Calculated properties

* RuB (ruthenium monoboride) (P-6m2), +1% biaxial strain in the (10-10) plane: DFT-HSE06 (remark: without LO-TO splitting) ω_max(Γ) 529 cm-1
* SiGe (Iba2): GFN1-xTB (tight binding) electronic density of states near the Fermi level (within about 0.4 eV) 0.178 states/eV per atom, maximum zone-centre vibrational frequency of the computational cell 346.0 cm-1, enthalpy of mixing ΔH_mix with respect to pure Ia-3 silicon and Ia-3 germanium -70.25 meV/atom
* CaIrPd (Imma): DFT-PBEsol (remark: without LO-TO splitting) ω_max(Γ) 252 cm-1
* CaPd2P2 (P4/mmm): DFT-PBEsol ab-plane ρ × λ 16.69 10⁻¹⁶ Ω m², ρλ along the c-axis 13.59 10⁻¹⁶ Ω m², isotropic Poisson ratio (VRH) 0.331, polycrystalline longitudinal elastic wave velocity v_l 5.321 km/s, polycrystalline shear wave velocity 2.675 km/s, elastic Debye temperature θ_D 351.0 K [observed: CaPd2P2 (I4/mmm): Debye temperature = 278 K (single crystal, calorimetric, relaxation calorimetry)]
* Zr2PdN (P63/mmc): DFT-r2SCAN basal-plane resistivity due to electron-phonon scattering at 300 K 91.36 uOhm cm, phonon-limited resistivity along the c axis at 300 K 103.0 uOhm cm, electron-phonon coupling constant λ 1.208, conduction-electron mean free path at 300 K 1.514 nm
* ZrTi2PtO (I4/mcm): DFT-HSE06 (remark: doubtful: it includes the strain energy of another functional's geometry) formation enthalpy -1.6 eV per atom
* LaRuGe3 (I4mm): DFT-PBEsol mean atomic volume 19 Å³/atom
* LiZr3 (P63/mmc): PET-OMAD-S (machine-learned potential) min. optical phonon freq. at Γ (imag. as negative) 64.50 cm-1
* ScGaAl2N4 (P3m1), -1% uniaxial strain along [0001]: PET-OMat-S (machine-learned potential) strain energy per atom 0.931 meV/atom, uniaxial stress (+ tensile, − compressive) -2.446 GPa
* HfTi2SiC4 (P3m1): DFT-PBEsol (remark: doubtful) low-frequency dielectric constant 27
* diyttrium carbide electride, -1.6% biaxial strain in the (0001) plane: BEEF-vdW min. optical phonon freq. at Γ (imag. as negative) 130.6 cm-1
* MgRuGa (Pmmm), +2.4% biaxial strain in the (100) plane: r²SCAN+rVV10 mean atomic volume 18 Å³/atom
* BaSr5Se3Te3 (Cm): r²SCAN+rVV10 hole conductivity effective mass (directional harmonic mean) 0.443 m0, alloy formation enthalpy from the R-3m parent compounds Ba2SeTe and Sr2SeTe 7.702 meV/atom
* GaAl3P3As (Pmm2): r²SCAN+D4 min. optical phonon freq. at Γ (imag. as negative) 90.57 cm-1, orientationally averaged electronic relative permittivity ε_r,∞ 8.019, orientationally averaged refractive index in the long-wavelength limit 2.832
* AgCuZnSiSe4 (I-4), +0.5% biaxial strain in the (100) plane: DFT-r2SCAN (remark: without LO-TO splitting) ω_max(Γ) 399 cm-1
* MgGeAs2 (magnesium germanium arsenide) (I-42d): DFT (LDA) formation enthalpy -0.2 eV per atom
* Mn2GaGe (I4mm): DFT-PBEsol polycrystalline longitudinal elastic wave velocity v_l 6.185 km/s, polycrystalline shear wave velocity 3.628 km/s, elastic Debye temperature θ_D 508.2 K
* kesterite CZTSe, -3% uniaxial strain along [001], other dimensions held: DFT-PBEsol strain energy per atom 5.706 meV/atom, uniaxial stress (+ tensile, − compressive) -2.735 GPa
* TiSnSe4 (P2221): ωB97X theoretical energy band gap 6.2 eV
* BaLu2Se3 (P-3m1): DFT-r2SCAN mean atomic volume 26 Å³/atom
* ScAgO2 (P63/mmc): DFT-r2SCAN CBM effective mass 0.59 m0
* SrZn2AlSi (Imm2): HSEsol elastic Debye temperature θ_D 415.3 K
* Zr2TaN3 (Immm): DFT-HSE06 electronic density of states near the Fermi level (within about 0.2 eV) 0.294 states/eV per atom
* FrAu2CuSe2 (C2/m), -2% uniaxial strain along [010]: optB88-vdW theoretical minimum vertical band gap 1.571 eV